Compound; Symmetry; Case; Theory; Mean atomic volume [Å³ per atom]; lab value
KRb3Br4F4; Amm2; -; SevenNet-l3i5 (machine-learned potential); 28; -
SrAg5; F-43m; -; r2SCAN; 21; SrAg5 (P6/mmm): volume = 21.47 Å³/atom (diffraction)
L12 ZrRh3; -; -; r2SCAN; 15; volume = 15.06 Å³/atom (diffraction)
BeAg2GeTe3Se; P1; +1.5% biaxial strain parallel to (001); PBEsol; 27; -
Ta2CuRuNi2Ga2; C222; -; SG4; 14; -
Ag2HgSnSe2Te2; Fmm2; -; HSE06; 31; -
GeBi4Te7; P-3m1; -; LDA; 32; -
Sc4GeSe2Te; P2/m; -; r2SCAN; 22; -